At the PBEsol level, SrLi2Br4 (C2/m, monoclinic) shows a volume per atom of 30.0 Å3/atom.
According to HSE12s, PtIr5 (Cmmm, orthorhombic) (+2% biaxial strain in the (001) plane) has a volume per atom of 14.4 Å3/atom.
According to AM05, ZnPd3Ag2 (P4/mmm, tetragonal) has a volume per atom of 14.9 Å3/atom.
According to PBEsol, RuFeRb2O6 (R3m, rhombohedral) has a volume per atom of 14.3 Å3/atom.
At the r²SCAN level, IrNaCs2Cl6 (Fm-3m, cubic) shows a volume per atom of 27.4 Å3/atom.
At the r2SCAN+SOC level, CaAgSi3 (I4mm) shows a volume per atom of 18.7 Å3/atom.
According to rVV10, Al4TeS3 (Cm, monoclinic) has a volume per atom of 25.0 Å3/atom.
According to rev-vdW-DF2, 1T-hafnium(IV) sulfide (P-3m1, trigonal) has a volume per atom of 22.2 Å3/atom.
At the r²SCAN level, Ga2S3 (Pbcn) shows a volume per atom of 17.7 Å3/atom. When Ga2S3 (Cc) is measured, the volume is 21.34 Å³/atom (294 K, diffraction).
At the EAM (force field) level, CuNi2Ta (Pmmm, orthorhombic) (remark: doubtful: it relaxed to a cell whose proportions differ from the given one's by over 8%) shows a volume per atom of 12.3 Å3/atom.
At the r²SCAN level, rhombohedral lanthanum aluminium oxide shows a volume per atom of 10.9 Å3/atom. Measurements on it find a volume of 11.05 Å³/atom (diffraction).
At the PET-OMat-S (machine-learned potential) level, scheelite-type zirconium orthogermanate shows a volume per atom of 10.8 Å3/atom. Experimentally, it has a volume of 10.41 Å³/atom (diffraction).
According to rVV10, Sn2HfS6 (R-3, rhombohedral) (at 1 GPa) has a volume per atom of 22.9 Å3/atom.
At the PBEsol level, RhPtLa2P2 (P-6m2, hexagonal) shows a volume per atom of 20.3 Å3/atom.
At the r²SCAN level, Al2RhPt (I4/mmm, tetragonal) shows a volume per atom of 13.8 Å3/atom.
At the LDA level, CaSrNCl (R-3m, rhombohedral) shows a volume per atom of 19.6 Å3/atom.
According to r²SCAN, V2WB6 (P6/mmm, hexagonal) has a volume per atom of 8.1 Å3/atom.
According to r2SCAN+D3(BJ), VNICl3 (P-1, triclinic) has a volume per atom of 26.0 Å3/atom.
According to r2SCAN+SOC, Cu2BaSrAs2 (P-3m1, trigonal) has a volume per atom of 23.7 Å3/atom.
According to r²SCAN, AgK4RbSb2 (R-3m, rhombohedral) has a volume per atom of 38.0 Å3/atom.
At the r²SCAN level, NiTiB4 (Cmmm, orthorhombic) shows a volume per atom of 8.2 Å3/atom.
At the LDA level, AgNaF4 (I4/mcm, tetragonal) shows a volume per atom of 12.2 Å3/atom. When it is measured, the volume is 13.50 Å³/atom (diffraction).
According to PET-OMat-S (machine-learned potential), VZn2O4 (Fd-3m, cubic) has a volume per atom of 11.1 Å3/atom.
At the mBEEF level, Sn2Ag (C2/m, monoclinic) shows a volume per atom of 23.2 Å3/atom.